r2SCAN run on intermetallic HfPdAl [P-62m, #189] finished: modulus of elasticity in shear = 69.9 GPa, elastic modulus (E) = 182 GPa, Poisson's ratio ν = 0.30, mass density = 9.97 g/cm³, K = 154 GPa, universal anisotropy index (5G_V/GR + KV/KR − 6) = 0.83
r2SCAN+U run on In2VF6 [P21/c] finished: modulus of elasticity in shear = 11.8 GPa, elastic modulus (E) = 29.8 GPa, Poisson's ratio ν = 0.26, mass density = 4.26 g/cm³, K = 17.7 GPa, universal anisotropy index (5G_V/GR + KV/KR − 6) = 1.3
r2SCAN run on yttrium aluminum iridium oxide (YAlIrO6) [P-31c, #163] finished: modulus of elasticity in shear = 77.1 GPa, elastic modulus (E) = 201 GPa, Poisson's ratio ν = 0.30, mass density = 6.35 g/cm³, K = 165 GPa, universal anisotropy index (5G_V/GR + KV/KR − 6) = 0.54
r2SCAN run on iridium boride (IrB3) [P-6m2, #187] finished: modulus of elasticity in shear = 133 GPa, elastic modulus (E) = 348 GPa, Poisson's ratio ν = 0.31, mass density = 11 g/cm³, K = 294 GPa, universal anisotropy index (5G_V/GR + KV/KR − 6) = 0.28
r2SCAN run on intermetallic BaLaIn [P4/nmm, #129] finished: modulus of elasticity in shear = 9.2 GPa, elastic modulus (E) = 24.3 GPa, Poisson's ratio ν = 0.32, mass density = 5.28 g/cm³, K = 21.8 GPa, universal anisotropy index (5G_V/GR + KV/KR − 6) = 1.9
r2SCAN+rVV10 run on In2Se3 [R-3] finished: modulus of elasticity in shear = 20.8 GPa, elastic modulus (E) = 54.7 GPa, Poisson's ratio ν = 0.31, mass density = 5.95 g/cm³, K = 48.4 GPa, universal anisotropy index (5G_V/GR + KV/KR − 6) = 0.61 [observed: In2Se3 (beta' (monoclinic, layered), C2/m): bulk modulus 41.7 GPa (powder, synchrotron XRD in diamond anvil cell); In2Se3 (orthorhombic): density 5.67 g/cm³]
r2SCAN run on CaLaPdPt [Amm2] finished: modulus of elasticity in shear = 25.8 GPa, elastic modulus (E) = 69.1 GPa, Poisson's ratio ν = 0.34, mass density = 8.26 g/cm³, K = 69.4 GPa, universal anisotropy index (5G_V/GR + KV/KR − 6) = 0.48
r2SCAN run on magnesium rhodium zinc germanide (MgRh4Zn2Ge) [P4/mmm, #123] finished: modulus of elasticity in shear = 90.2 GPa, elastic modulus (E) = 232 GPa, Poisson's ratio ν = 0.29, mass density = 9.75 g/cm³, K = 183 GPa, universal anisotropy index (5G_V/GR + KV/KR − 6) = 0.09
r2SCAN+rVV10 run on zinc manganese oxide (ZnMn2O8) [P-3, #147] finished: modulus of elasticity in shear = 19.2 GPa, elastic modulus (E) = 45.7 GPa, Poisson's ratio ν = 0.19, mass density = 3.44 g/cm³, K = 24.8 GPa, universal anisotropy index (5G_V/GR + KV/KR − 6) = 0.95
r2SCAN run on intermetallic HfZrAg6 [Pmm2, #25] finished: modulus of elasticity in shear = 39.0 GPa, elastic modulus (E) = 106 GPa, Poisson's ratio ν = 0.36, mass density = 10.5 g/cm³, K = 123 GPa, universal anisotropy index (5G_V/GR + KV/KR − 6) = 0.56
r2SCAN run on intermetallic Hf5Zr [P-62m, #189] finished: modulus of elasticity in shear = 58.0 GPa, elastic modulus (E) = 148 GPa, Poisson's ratio ν = 0.27, mass density = 12.1 g/cm³, K = 108 GPa, universal anisotropy index (5G_V/GR + KV/KR − 6) = 0.02
r2SCAN run on MnCuGa2 [P4/mmm] finished: modulus of elasticity in shear = 53.0 GPa, elastic modulus (E) = 135 GPa, Poisson's ratio ν = 0.28, mass density = 7.91 g/cm³, K = 99.7 GPa, universal anisotropy index (5G_V/GR + KV/KR − 6) = 0.27
r2SCAN+rVV10 run on rubidium phosphide (Rb2P3) [Fmmm, #69] finished: modulus of elasticity in shear = 9.8 GPa, elastic modulus (E) = 25.2 GPa, Poisson's ratio ν = 0.28, mass density = 2.81 g/cm³, K = 19.2 GPa, universal anisotropy index (5G_V/GR + KV/KR − 6) = 0.33
r2SCAN run on KSn2(PO4)3 [R-3, #148] finished: modulus of elasticity in shear = 52.0 GPa, elastic modulus (E) = 121 GPa, Poisson's ratio ν = 0.17, mass density = 3.90 g/cm³, K = 57.0 GPa, universal anisotropy index (5G_V/GR + KV/KR − 6) = 0.49 [observed: density 3.9443 g/cm³ (NASICON type, single crystal, 298 K, X-ray density, single-crystal X-ray diffraction)]
r2SCAN run on barium nickel iridium arsenide (BaNiIrAs2) [I-4m2, #119] finished: modulus of elasticity in shear = 35.8 GPa, elastic modulus (E) = 93.2 GPa, Poisson's ratio ν = 0.30, mass density = 8.58 g/cm³, K = 78.6 GPa, universal anisotropy index (5G_V/GR + KV/KR − 6) = 0.37
r2SCAN run on intermetallic ScNb2Pd9 [I4/mmm, #139] finished: modulus of elasticity in shear = 79.2 GPa, elastic modulus (E) = 209 GPa, Poisson's ratio ν = 0.32, mass density = 10.6 g/cm³, K = 190 GPa, universal anisotropy index (5G_V/GR + KV/KR − 6) = 0.67
r2SCAN run on Ti2Co2Cu2GaAl [P-4m2, #115] finished: modulus of elasticity in shear = 81.4 GPa, elastic modulus (E) = 208 GPa, Poisson's ratio ν = 0.28, mass density = 7.02 g/cm³, K = 155 GPa, universal anisotropy index (5G_V/GR + KV/KR − 6) = 1.1
r2SCAN run on VAu8 [I4/mmm] finished: modulus of elasticity in shear = 18.2 GPa, elastic modulus (E) = 52.5 GPa, Poisson's ratio ν = 0.44, mass density = 17.3 g/cm³, K = 146 GPa, universal anisotropy index (5G_V/GR + KV/KR − 6) = 1.6
r2SCAN run on intermetallic Sr7Ni [C2/c, #15] finished: modulus of elasticity in shear = 8.0 GPa, elastic modulus (E) = 20.0 GPa, Poisson's ratio ν = 0.25, mass density = 2.81 g/cm³, K = 13.1 GPa, universal anisotropy index (5G_V/GR + KV/KR − 6) = 0.43
r2SCAN run on intermetallic Cu3Al [Pm-3n, #223] finished: modulus of elasticity in shear = 43.1 GPa, elastic modulus (E) = 118 GPa, Poisson's ratio ν = 0.37, mass density = 7.39 g/cm³, K = 147 GPa, universal anisotropy index (5G_V/GR + KV/KR − 6) = 6.1 [observed: Cu3Al (bcc, Im-3m): Young's modulus 81.4 GPa (polycrystal, 873 K)]
r2SCAN run on CaMg2AsP [P3m1] finished: modulus of elasticity in shear = 43.0 GPa, elastic modulus (E) = 103 GPa, Poisson's ratio ν = 0.20, mass density = 2.88 g/cm³, K = 57.7 GPa, universal anisotropy index (5G_V/GR + KV/KR − 6) = 0.05
r2SCAN run on intermetallic TiIrSn [F-43m, #216] finished: modulus of elasticity in shear = 42.4 GPa, elastic modulus (E) = 117 GPa, Poisson's ratio ν = 0.38, mass density = 10.1 g/cm³, K = 157 GPa, universal anisotropy index (5G_V/GR + KV/KR − 6) = 0.05
r2SCAN run on erbium nickel phosphide (ErNi4P2) [P42/mnm, #136] finished: modulus of elasticity in shear = 85.1 GPa, elastic modulus (E) = 222 GPa, Poisson's ratio ν = 0.30, mass density = 8.77 g/cm³, K = 187 GPa, universal anisotropy index (5G_V/GR + KV/KR − 6) = 0.20
r2SCAN run on bismuth scandium gallium oxide (Bi2ScGaO6) [P21/c, #14] finished: modulus of elasticity in shear = 74.3 GPa, elastic modulus (E) = 196 GPa, Poisson's ratio ν = 0.32, mass density = 8.46 g/cm³, K = 176 GPa, universal anisotropy index (5G_V/GR + KV/KR − 6) = 0.18